Calculated properties

1. ordered Ta0.5Nb0.5Sb (Pmm2, No. 25): r2SCAN meta-GGA cell volume per atom 21.2 A^3/atom
2. NbFePb2O6 (P4/mmm, No. 123): r2SCAN meta-GGA cell volume per atom 12.8 A^3/atom
3. Nb3B4 (Immm, No. 71): HSE06 hybrid DFT cell volume per atom 10.3 A^3/atom; vs measured: volume 10.97 Å³/atom (diffraction)
4. Mo2W (P-1, No. 2): MACE-MPA-0 (machine-learned potential) cell volume per atom 15.8 A^3/atom
5. InGa2As2Sb (Cm): r2SCAN meta-GGA cell volume per atom 26.5 A^3/atom
6. Sr2CaInN (P4/mmm): r2SCAN meta-GGA cell volume per atom 27.7 A^3/atom
7. Zn3AuCa2 (R-3m, No. 166): vdW-DF-C09 cell volume per atom 19.4 A^3/atom
8. ordered Ge0.5Si0.5C (P-4m2, No. 115): r²SCAN+D3(BJ) cell volume per atom 11.0 A^3/atom
9. SrMgAu2In2 (P-3m1): HSEsol cell volume per atom 23.6 A^3/atom
10. Al3SrSi (I4mm, No. 107): PET-MAD-S 1.6 (machine-learned potential) cell volume per atom 21.0 A^3/atom
11. CsAlC2S6 (R-3): r2SCAN meta-GGA cell volume per atom 24.5 A^3/atom
12. Zr3N (P6322): MACE-MPA-0 (machine-learned potential) cell volume per atom 18.2 A^3/atom
13. K2PbBiSb (Ima2): r²SCAN+SOC cell volume per atom 43.0 A^3/atom
14. Ga2AgLiS4 (I-4, No. 82): MACE-MPA-0 (machine-learned potential) cell volume per atom 21.4 A^3/atom
15. WV (Cmmm, No. 65): MACE-MPA-0 (machine-learned potential) cell volume per atom 14.9 A^3/atom
16. Ag4HfMg (Cmmm, No. 65): r2SCAN meta-GGA cell volume per atom 18.0 A^3/atom